Computed values

When SiSe2 (Ibam) is measured, the volume is 28.25 Å³/atom (diffraction). We ran PBEsol+D3(BJ) on SiSe2 in P63/mmc and found that its volume is 18.9 Å³/atom. In the lab, unstrained AgInSe2 (I-42d) shows a volume of 27.00 Å³/atom (diffraction). We ran DFT-PBEsol on AgInSe2 in P42/m (-0.5% uniaxial strain along [100]) and found that its volume is 31.8 Å³/atom. We ran SOGGA on hexagonal Al1 C2 In1 V4 in P-6m2 (at 3 GPa) and found that its volume is 12.1 Å³/atom. We ran DFT (LDA) on hexagonal Ba3 Ga1 In2 Mg3 in P-62m and found that its volume is 30.0 Å³/atom. We ran DFT-r2SCAN on rhombohedral Ga5 In2 P1 Sb6 in R3m (at 0.5 GPa) and found that its volume is 29.1 Å³/atom. When Sc2Se3 in Fddd is calculated with DFT-r2SCAN, the volume is 24.3 Å³/atom. We ran SevenNet-0 (machine-learned potential) on tetragonal Au1 K3 Na2 O2 Te1 in P-4m2 and found that its volume is 27.3 Å³/atom. When PtAg3 in Pm-3m is calculated with DFT-PBEsol, the volume is 16.1 Å³/atom. When Pt4Al5In in Cm is calculated with PET-OMAD-S (machine-learned potential), the volume is 16.5 Å³/atom. We ran DFT-HSE06 on hexagonal Au2 Mg1 Y1 in P63/mmc and found that its volume is 21.2 Å³/atom. When Au9InSn2 in P-6m2 (+1.5% biaxial strain in the (0001) plane) is calculated with DFT-r2SCAN, the volume is 21.0 Å³/atom. As measured, TiO (Fm-3m) has a volume of 9.11 Å³/atom (diffraction). We ran GFN1-xTB (tight binding) on ε-TiO and found that its volume is 10.1 Å³/atom.